## Na₆CS (P6̄m2)
DFT (PBEsol) results
volume per atom: 21 A^3/atom

## BiFe₂SbO₆ (Cm), (100)-plane biaxial strain: +2%
DFT (r2SCAN) results
total magnetic moment per atom: 1.0 μ_B/atom

## Ga₅AlSb₆ (P31m)
PET-OMat-S (machine-learned potential) results
c44: 23.96 GPa
ν_H: 0.242
Vickers hardness (empirical model): 4.165 GPa
v_L (polycrystal): 3.992 km s⁻¹
polycrystalline shear wave velocity: 2.328 km s⁻¹
θ_D^el: 247.2 K

## AlCu₃ (Pmm2), at the lattice parameters of NiCu₃
vdW-DF results
mean density of states in a window of roughly ±0.2 eV centred on E_F: 0.287 states/eV per atom

## TiWO₅ (Pmn2₁), [010] axis strained by +2%, remaining dimensions unchanged
DFT (PBEsol) results
computed E_g: 1.3 eV

## SnSi2O6 (C2/c)
SevenNet-0 (machine-learned potential) results
volume per atom: 13 A^3/atom

## Pt₂NiCu₃ (P3̄m1)
EAM (force field) results
volume per atom: 12 A^3/atom

## TiNb₂CN₂ (P3m1), -1.2% strain applied along the [112̄0] axis
DFT (r2SCAN) results
a: 3.078 angstrom
lattice constant c: 7.730 angstrom
density: 7.218 g/cm³
mean nearest-neighbor separation: 2.171 angstrom
minimum first-shell distance around Nb: 2.187 angstrom
maximum distance from Nb to its first-shell neighbors: 2.234 angstrom

## Mg2CdZn3O6 (P3m1), -1% biaxial strain in the (11-20) plane
HSE06@PBE results
computed E_g: 2.9 eV

## NbWO₄ (I4̄m2)
rev-vdW-DF2 results
volume per atom: 11 A^3/atom

## B₆P (R3̄m), (101̄0)-plane biaxial strain: -2%
DFT (PBEsol) results
energy difference ΔE with respect to the unstrained lattice: 10.79 meV per atom
average in-plane normal stress (+ tensile, − compressive): -10.21 GPa

## hexagonal BN, under +1.12% shear between [11̄00] and [112̄0]
GFN1-xTB (tight binding) results
remark: without LO-TO splitting
maximum zone-center phonon frequency (no LO-TO splitting): 1262 cm⁻¹
lab value: unstrained BN (hexagonal, AA' stacking, P63/mmc): highest zone-centre phonon = 1367 cm⁻¹ (infrared spectroscopy)

## BaHf₃O₆ (P4/mmm)
DFT (PBE) results
remark: doubtful: it includes the strain energy of another functional's geometry
formation energy: -2.8 eV per atom

## ordered MoSe₁.₂₅S₀.₇₅ (Cm), +0.5% strain applied along the [010] axis
r²SCAN+D3(BJ) results
computed E_g: 1.0 eV

## GaScO₃ (R3m)
DFT (PBEsol) results
remark: without LO-TO splitting
maximum zone-center phonon frequency (no LO-TO splitting): 720 cm⁻¹

## Si2C3 (R-3m)
rVV10 results
mean density of states in a window of roughly ±0.2 eV centred on E_F: 0.205 states/eV per atom